Crystal  Space group  Case  Functional  Remark  Result  expt.
TaOTe  Pmn2₁, #31  at 7.5 GPa  PBEsol  -  calculated band gap 0.00 eV  -
Cs₂PtCl₃I₃  R3m, #160  -  SevenNet-l3i5 (machine-learned potential)  -  volume 39.6 Å³/atom  -
Ga₂AlPAs₂  I4̄m2, #119  -  GFN1-xTB (tight binding)  -  volume 22.7 Å³/atom  -
Ga₄Se₃S  P6̄m2, #187  -  PBEsol+D3  -  hole mass (harmonic mean over directions) 0.240 m_e  -
AuInTe2  P3m1  -  PBE  doubtful  mean Fermi velocity 3.100 10⁵ m/s  -
germanium(IV) selenide (GeSe₂)  P3̄m1, #164  -  PBE+D3(BJ)  -  density of states within about 0.2 eV of the Fermi level 0.286 states/eV per atom; mean Fermi velocity 3.323 10⁵ m/s; shear modulus (Hill average) 17.61 GPa; Young's modulus (Hill average) 45.56 GPa; elastic constant C11 107.8 GPa; elastic constant C12 40.16 GPa  GeSe2 (amorphous): shear modulus 10 GPa, Young's modulus 27.5 GPa
Sc2InN3  I4/mmm  -  HSE03  -  calculated smallest direct gap 1.444 eV  -
ZnTeO₄  -  two-dimensional (2D) nanosheet, same cell size and shape as ZnWO₄  PBEsol  -  ionization energy 7.93 eV  -
epsilon-ZrH2  I4/mmm  -  PW91  -  volume 9.2 Å³/atom  volume 9.09 Å³/atom (diffraction)
rock-salt zirconium(III) nitride  Fm3̄m, #225  -  LDA  without LO-TO splitting  highest zone-center phonon frequency 514 cm-1  -
Hf₂SSe₃  -  two-dimensional (2D) nanosheet  r2SCAN+rVV10  -  calculated smallest direct gap 1.141 eV  -
NiAl  R-3m  +1.6% uniaxial strain along [1-100], other dimensions held  PBEsol  -  density of states within about 0.2 eV of the Fermi level 0.394 states/eV per atom; mean Fermi velocity 6.437 10⁵ m/s; energy relative to the unstrained cell 2.089 meV/atom; uniaxial stress, positive in tension 3.606 GPa  -
GeSiO4  P21  -1.5% biaxial strain in the (001) plane  PET-OMat-S (machine-learned potential)  without LO-TO splitting  highest zone-center phonon frequency 1128 cm-1  -
NbWMo  P3m1, #156  under biaxial strain of -3% in the (0001) plane, other dimensions fixed  PET-OMat-S (machine-learned potential)  -  energy relative to the unstrained cell 54.00 meV/atom; mean in-plane stress, positive in tension -18.82 GPa  -
InGaPAs  P3m1, #156  (112̄0)-plane biaxial strain: +1%  PET-OMat-S+D3(BJ) (machine-learned potential)  -  energy relative to the unstrained cell 1.881 meV/atom; mean in-plane stress, positive in tension 1.260 GPa  -
Co2PtNiSi4  Pm  +1% biaxial strain in the (010) plane  PBEsol  -  density of states within about 0.2 eV of the Fermi level 0.324 states/eV per atom; energy relative to the unstrained cell 1.223 meV/atom; mean in-plane stress, positive in tension 1.372 GPa  -
Mg2Zn2Se3Te  Cm  -  PBEsol+D3(BJ)  doubtful: it includes the strain energy of another functional's geometry  formation energy -0.75 eV/atom  -
SbBiO₄  Cmcm, #63  -  PBEsol  doubtful  hole mass (harmonic mean over directions) 1.141 m_e  -
Cd₂SeTe  P3m1, #156  (112̄0)-plane biaxial strain: -1.5%  LDA  doubtful: the gap is so narrow that the bands may be crossed or inverted  calculated band gap 0.08 eV  -
Ti₂Pt₂GeSi  R3m, #160  (112̄0)-plane biaxial strain: -1%  PBEsol  -  volume 16.7 Å³/atom  -
HfTi₂VO₈  Imm2, #44  -  r²SCAN  -  calculated band gap 0.48 eV  -
InAl₃O₆  R3, #146  -  PBEsol+D3(BJ)  -  formation energy -2.78 eV/atom  -
InGaAlN₃  P3m1, #156  (0001)-plane biaxial strain: -2.25%  GW (G0W0@PBE)  -  calculated band gap 1.48 eV  -
SnGeBi₄Te₈  -  two-dimensional (2D) nanosheet  PET-OMAD-S (machine-learned potential)  -  formation energy -0.20 eV/atom  -